DFT results

Ga2MoNaF6 (space group Fm-3m) was studied in r2SCAN+rVV10, where its volume equals 14.9 Å3/atom.
Within PET-OMat-S (machine-learned potential), Nb4Zr (space group C2/m) is found to have a volume of 19.1 Å3/atom.
Within GFN1-xTB (tight binding), GaAl3P2As2 (space group Amm2) (uniaxially strained by +1.6% along [100]) is found to have a volume of 21.9 Å3/atom.
Within HSE06 hybrid DFT, AuNb2C (space group R-3m) is found to have a volume of 14.9 Å3/atom.
Within r2SCAN meta-GGA, Pd2Ta5 (space group I4/mmm) is found to have a volume of 17.1 Å3/atom.
Within MACE-MPA-0 (machine-learned potential), AgAuNiSr (space group R3m) is found to have a volume of 23.3 Å3/atom.
TlHF2 (space group R-3m) (uniaxially strained by -1% along [0001]) was studied in vdW-DF3-opt2, where its volume equals 19.5 Å3/atom.
Within vdW-DF-cx, Sn2Rh (space group I4/mcm) is found to have a volume of 19.9 Å3/atom. In experiments on it, the volume is 19.25 Å³/atom (diffraction).
Within r2SCAN meta-GGA, HgCu (space group P-6m2) is found to have a volume of 17.2 Å3/atom.
HfZrRe4 (space group F-43m) was studied in HSE06 hybrid DFT, where its volume equals 17.1 Å3/atom.
Within PET-OMat-S (machine-learned potential), Pt3YB2 (space group P6/mmm) is found to have a volume of 14.2 Å3/atom.
scheelite-type MoCaO4 ((001)-plane biaxial strain: -1%) was studied in MACE-MPA-0 (machine-learned potential), where its volume equals 13.6 Å3/atom. In experiments on unstrained MoCaO4 (I41/a), the volume is 12.98 Å³/atom (diffraction).
Within AM05, Zr2Ta4C3 (space group P31m) is found to have a volume of 14.4 Å3/atom.
Within r2SCAN meta-GGA, β-Mg2Si ((111)-plane biaxial strain: +1%) is found to have a volume of 21.5 Å3/atom. In the lab, unstrained Mg2Si (Fm-3m) shows a volume of 21.34 Å³/atom (diffraction).
SnNa2GeBr6 (space group R3) was studied in PET-MAD-S 1.6 (machine-learned potential) (remark: doubtful: the cell's symmetry or starting geometry may have kept it from a lower structure), where its volume equals 31.1 Å3/atom.
NiIrV (space group P6_3/mmc) was studied in SevenNet-0 (machine-learned potential), where its volume equals 12.7 Å3/atom.
Within SevenNet-0 (machine-learned potential), Sn3Pb3Se2Te4 (space group C2/m) ((010)-plane biaxial strain: -1.5%) is found to have a volume of 31.8 Å3/atom.
Within HSE06+D3, Bi2OS2 (space group P4/nmm) is found to have a volume of 21.5 Å3/atom.
CuPt2 (space group I4/mmm) was studied in HSE06 hybrid DFT, where its volume equals 14.1 Å3/atom.
CuRuZr4 (space group Cmmm) ((100)-plane biaxial strain: +1%) was studied in AM05, where its volume equals 18.8 Å3/atom.
NiRhSi4 (space group R-3m) was studied in PET-OMat-S (machine-learned potential), where its volume equals 14.3 Å3/atom.
Within DFT (PBEsol), Ru5Pt3 (space group Amm2) is found to have a volume of 14.0 Å3/atom.
Within HSE06 hybrid DFT, ZnNiRuY2 (space group Imm2) ((001)-plane biaxial strain: -2%) is found to have a volume of 18.7 Å3/atom.
Cd2SnSSe2 (space group P3m1) was studied in DFT-LDA, where its volume equals 22.3 Å3/atom.
Ga2Sc2La (space group I4/mmm) was studied in DFT (PBEsol), where its volume equals 23.3 Å3/atom.
Within r2SCAN meta-GGA, Ag2KSbSe4 (space group I-42m) ((100)-plane biaxial strain: +1%) is found to have a volume of 29.2 Å3/atom.
Within WC, TaP (space group I4_1md) (uniaxially strained by -2.4% along [110]) is found to have a volume of 15.4 Å3/atom.
In2PAs (space group P3m1) was studied in MACE-MPA-0 (machine-learned potential), where its volume equals 28.1 Å3/atom.
InTlRb2Br4 (space group P2/m) was studied in MACE-MPA-0 (machine-learned potential), where its volume equals 40.7 Å3/atom.
Within r2SCAN meta-GGA, RhY (space group P2_1/m) is found to have a volume of 21.1 Å3/atom. Measurements on RhY (Pm-3m) find a volume of 19.77 Å³/atom (diffraction).
Within r2SCAN meta-GGA, CuRbC2 (space group P4/mmm) is found to have a volume of 24.9 Å3/atom. In experiments on it, the volume is 24.47 Å³/atom (diffraction).
Within HSE06 hybrid DFT, 211 MAX phase AlZr2C is found to have a volume of 17.2 Å3/atom.